According to PBEsol, Na2Be2O3 (sodium beryllium oxide) in #14 (sheared by +1.12% between the [001] and [010] axes) has a lowest zone-centre optic mode frequency (negative when imaginary) of 99.78 1/cm.
At the PET-MAD-S 1.6 (machine-learned potential) level, Nb2VN3 (niobium vanadium nitride) in #12 shows a V/N of 10.1 A^3/atom.
At the LDA level, hcp Y in P63/mmc (+0.75% uniaxial strain along [11-20]) shows a V/N of 30.2 A^3/atom. In experiments on unstrained Y (P63/mmc), the volume is 33.79 Å³/atom (diffraction).
According to PBE, Hf2GeSiO8 in #82 has an enthalpy of formation of -2.84 eV/atom.
According to HSE06@PBE, trigonal SbI3 ((0001) in-plane biaxial strain of +2%) has a computed smallest direct gap of 2.534 eV. When unstrained SbI3 (R-3) is measured, the band gap is 2.3 eV.
According to r2SCAN, cubic BiFeO3 has a magnetic moment per atom of 0.81 μ_B/atom. In experiments on BiFeO3 (perovskite), the saturation moment per atom is 0.01 μB (in a saturating field, 5 K, weak ferromagnetism of canted antiferromagnet, epitaxial film, SQUID magnetometry).
According to PBE+D3(BJ), Sb4Se3SI4 in #6 ([100] axis strained uniaxially by -2%) has an average electron effective mass of 0.33 mₑ.
According to PBE, ordered MnSe0.5Te0.5 in #10 ([001] axis strained uniaxially by -3%) has a magnetic moment per atom of 0.00 μ_B/atom.